Simulation summary

Pb3SnS4 (space group P21/m), neutral S vacancy (next to 5 Pb and 1 Sn), 32-atom cell by r²SCAN => avg. 1NN radial relaxation around the defect (+ outward, − inward) -0.129 Å, largest host-atom relaxation distance 0.330 Å
fluorite CaF₂, substitutional oxygen on the fluorine site, 12.5% O doping by r²SCAN => lattice parameter along the a axis 5.457 Å, average distance from the dopant site to its 4 nearest neighbors 2.382 Å, atomic volume change ΔΩ/Ω0 0.990 %
Hf₅Zr₃N₈O₄ (space group Imm2) by MS-B86bl (remark: doubtful) => electron effective mass m* 0.33 m_0
NaCdAs(001) surface (space group Pnma), thickness t = 16.0 Å by optB86b-vdW => work function 3.4 eV
TaNbAs4 (space group P2/m) by PET-OMat-S (machine-learned potential) => formation energy -0.4 eV per atom
HfZr₂S₃Te₃ (space group P1) by rVV10 => formation energy -1.2 eV per atom
Cr4FeAl6 (space group Immm) by PBEsol (remark: not the ground state) => average distance between Cr and its 8 nearest neighbours 2.584 Å
wurtzite CdS by GW (G0W0@r2SCAN) => computed widest DOS gap near the Fermi level EF 2.005 eV, computed occupied-unoccupied gap 2.005 eV [measured: band gap = 2.5 eV]